[DFT (PBEsol)] YSc2InN4 in I-4m2, +0.8% uniaxial strain along [110]: volume = 12.4 Å³/atom
[rigid-ion Morse (force field)] SnGeO4 in Cmmm, No. 65, under uniaxial strain of +1.5% in the [010] direction, other dimensions fixed: lowest optical phonon at the zone centre (negative if imaginary) = 155.7 cm⁻¹
[PBE+D3(BJ)] SnGeSb4Te8 in Cm, No. 8, (100)-plane biaxial strain: -1%: longest distance from Sn to its first shell of neighbours = 3.290 Å, strain normal to the (100) plane = 1.171 %
[DFT (PBEsol)] Li2HSCl in Imma, No. 74: hole mass (harmonic mean over directions) = 1.329 m_e, shear modulus (Hill average) = 4.47 GPa, Young's modulus (Hill average) = 12.11 GPa, highest zone-centre vibration of the computed cell = 2628 cm⁻¹, Poisson's ratio (Hill average) = 0.355, longitudinal speed of sound in a polycrystal = 3.674 km/s
[PBE+U] Li2FeSi2O6 in C2/c, No. 15: magnetic moment = 0.36 μB/atom
[PBEsol0] Li2NaAs in Fm-3m: computed band gap = 2.49 eV
[r2SCAN meta-GGA] MnCuZnAl in P4mm, No. 99: magnetic moment = 0.73 μB/atom
[DFT (PBEsol)] hcp Mg in P63/mmc, -2% biaxial strain in the (0001) plane: lattice constant a = 3.124 Å, lattice constant c = 5.167 Å, density = 1.848 g/cm³, mean distance to the nearest neighbour = 3.124 Å, shortest distance from Mg to its first shell of neighbours = 3.124 Å, longest distance from Mg to its first shell of neighbours = 3.151 Å [measured: unstrained Mg (P63/mmc): density 1.74 g/cm³ (cast); unstrained Mg (hcp, P63/mmc): a = 3.209, c = 5.211 Å (powder, 300 K, X-ray diffraction)]
[TASK] SnSSe in P63mc: computed band gap = 1.53 eV [measured: SnSSe (alloy, P-3m1): band gap 1.59 eV (nanostructure, diffuse reflectance)]
[SevenNet-0 (machine-learned potential)] PtNiAgCu5 in Pmm2, No. 25: volume = 12.9 Å³/atom
[DFT (PBE)] In6Sb5Bi in P-4m2, No. 115: formation energy = -0.10 eV/atom
[r²SCAN+D3(BJ)] MgZn3S4 in P3m1, No. 156, (0001)-plane biaxial strain: +1.5%: lowest optical phonon at the zone centre (negative if imaginary) = 54.14 cm⁻¹
[PBE+D3(BJ)] TaWS2Se2 in P-6m2, No. 187, +1.6% uniaxial strain parallel to [11-20]: lattice constant a = 3.285 Å, lattice constant c = 12.39 Å, density = 8.327 g/cm³, mean distance to the nearest neighbour = 2.497 Å, shortest distance from S to its first shell of neighbours = 2.430 Å, longest distance from S to its first shell of neighbours = 2.446 Å
[PBE0@PBE] W4S7Se in Pm, No. 6, +1% uniaxial strain parallel to [010]: computed band gap = 1.98 eV
[DFT (PBE)] ZrTi3Si8 in C222, No. 21, (001)-plane biaxial strain: +1%: longest distance from Ti to its first shell of neighbours = 2.884 Å, strain normal to the (001) plane = -0.327 %
[HSE06@PBE] KSrLaWO6 in F-43m, No. 216: computed smallest direct gap = 4.287 eV
[rev-vdW-DF2] GeVCSn in R3m, No. 160, under 4 GPa pressure: volume = 16.9 Å³/atom
[r²SCAN+rVV10] SrLuCuS3 in Cmcm, No. 63: electron effective mass = 0.58 m_e
[DFT (PBEsol)] BaSrZrNbO6 in F-43m, No. 216, (110)-plane biaxial strain: -0.8%: density = 6.155 g/cm³, mean distance to the nearest neighbour = 2.184 Å, shortest distance from Sr to its first shell of neighbours = 2.872 Å, longest distance from Sr to its first shell of neighbours = 2.916 Å, strain normal to the (110) plane = 0.647 %
[DFT (PBEsol)] CuAgB2H8 in P3m1, No. 156, in the NaAgB2H8 lattice: mean distance to the nearest neighbour = 1.383 Å, mean distance from the Cu site to its 7 nearest neighbours = 2.134 Å
[r2SCAN meta-GGA] MgZn4O5 in R-3m, No. 166, (0001)-plane biaxial strain: -1%: lattice constant a = 2.984 Å, lattice constant c = 37.15 Å, density = 6.360 g/cm³, mean distance to the nearest neighbour = 2.116 Å, shortest distance from Zn to its first shell of neighbours = 2.127 Å, longest distance from Zn to its first shell of neighbours = 2.137 Å
[DFT (PBE)] InBP2 in P-4m2: formation energy = 0.06 eV/atom
[DFT-LDA] TaNbC2 in P-6 (remark: doubtful: it includes the strain energy of another functional's geometry): formation energy = -0.12 eV/atom
[r2SCAN meta-GGA] Sn2HfZrO6 in P4/mmm, No. 123: density = 7.088 g/cm³, mean distance to the nearest neighbour = 2.234 Å, lattice constant a = 4.134 Å, lattice constant c = 8.270 Å, mean distance from the Sn site to its 12 nearest neighbours = 2.923 Å